Computed values

We ran DFT-LDA on SnReS4 (space group P2/m) (constrained to the SnReSe4 lattice) and found that its calculated band gap is 0.00 eV.

When LuAgMo2O8 (space group P-3m1) is calculated with HSE06 hybrid DFT, the ρ is 4.938 g/cm^3, the mean NN distance is 1.856 Å, the lattice parameter a is 5.922 Å, the c-axis lattice parameter is 6.674 Å and the mean bond length between the Lu site and its 6 nearest neighbours is 2.206 Å.

When Nb5In2Sn (space group I4/mmm) is calculated with r2SCAN meta-GGA, the ρ is 8.847 g/cm^3, the mean NN distance is 2.907 Å, the lattice parameter a is 4.111 Å, the c-axis lattice parameter is 18.05 Å and the mean bond length between the Nb site and its 12 nearest neighbours is 3.002 Å.

We ran optB88-vdW on TaCu2 (space group I4/mmm) and found that its calculated band gap is 0.00 eV.

We ran HSE06 hybrid DFT on LiAlSe2 (space group I-42d) (-2.4% [100] uniaxial strain) and found that its calculated band gap is 4.03 eV. In experiments on unstrained LiAlSe2 (Pna21), the band gap is 3.6 eV (powder, optical band gap).

We ran MACE-MPA-0 (machine-learned potential) on CsCuTlBi (space group R3m) and found that its bulk modulus K is 18 GPa.

We ran r2SCAN meta-GGA on Ta3ZnN (space group Cmcm) and found that its density of electronic states g(E) within roughly 0.2 eV on either side of the Fermi level is 0.347 states/eV per atom.

We ran GGA-PBEsol on Li8TeSe3O16 (space group P2) and found that its median optical transition energy is 8.907 eV.

When Al4CO4 (space group Cmc21) (+6.75% shear, axes [010] and [100]) is calculated with DFT-LDA, the calculated band gap is 3.64 eV.

We ran r2SCAN meta-GGA on AgAlO2 (space group R-3m) (on the lattice of AgGaO2) and found that its calculated lowest direct band-gap energy E_dir is 3.208 eV.

When Ru2NiCuAl2 (space group P4mm) is calculated with LAK, the density of electronic states g(E) within roughly 0.4 eV on either side of the Fermi level is 0.807 states/eV per atom.

We ran GAM on TiV3C3 (space group R3m) (+3% biaxial strain parallel to (0001)) and found that its volume per atom is 10.4 Å³ per atom.

We ran GGA-PBEsol on PtIr2Si2 (space group P-3m1) and found that its volume per atom is 14.4 Å³ per atom.

We ran HSE06 hybrid DFT on Co4FePtNi12 (space group P-1) (-2% [100] uniaxial strain) and found that its calculated band gap is 0.00 eV.

We ran rVV10 on C6H8Cl2N2Ni (space group P2/c) (under 1.5 GPa pressure) (remark: without LO-TO splitting) and found that its highest phonon wavenumber at q = 0 (without LO–TO splitting) is 3219 cm-1.

When GaAl2B2As5 (space group R3m) is calculated with PET-OMat-S (machine-learned potential), the frequency of the lowest Γ-point optical mode (negative values denote imaginary frequencies) is 49.17 cm-1.

We ran RPA@r²SCAN on TiAlN2 (space group Pmmn) and found that its ΔE vs. P3m1 order is -131.4 meV atom⁻¹.

We ran r²SCAN+D3(BJ) on Ta3SBr7 (space group Cm) (-3% uniaxial strain along [010]) and found that its reflectance at 589 nm is 23.20 %, its n(589 nm) is 2.856, its 589 nm extinction coefficient is 0.077, its n(193 nm) is 2.594 and its 193 nm extinction coefficient is 1.172.

We ran PBEsol+DMFT on Ti3Se4 (space group C2/m) and found that its max. long-lived d moment (PM state) is 0.489 μ_B, its largest instantaneous d-shell magnetic moment is 1.599 μ_B and its quasiparticle mass enhancement 1/Z is 1.387.

We ran GGA-PBEsol on TlSbF6 (space group R-3) and found that its frequency of the lowest Γ-point optical mode (negative values denote imaginary frequencies) is 34.92 cm-1.

We ran GFN1-xTB (tight binding) on InGa6As6Sb (space group R3m) (under 6 GPa pressure) and found that its volume per atom is 22.9 Å³ per atom.

When HfNi6Ge6 (space group P6/mmm) (+1.5% biaxial strain parallel to (0001)) is calculated with PBEsol+SOC, the density of electronic states g(E) within roughly 0.4 eV on either side of the Fermi level is 0.585 states/eV per atom.

When PdAuAg2Bi6 (space group P2) is calculated with GGA-PBEsol, the density of electronic states g(E) within roughly 0.2 eV on either side of the Fermi level is 0.424 states/eV per atom.

When MnIr2Ga4 (space group R-3m) is calculated with MACE-MPA-0 (machine-learned potential), the frequency of the lowest Γ-point optical mode (negative values denote imaginary frequencies) is 50.04 cm-1.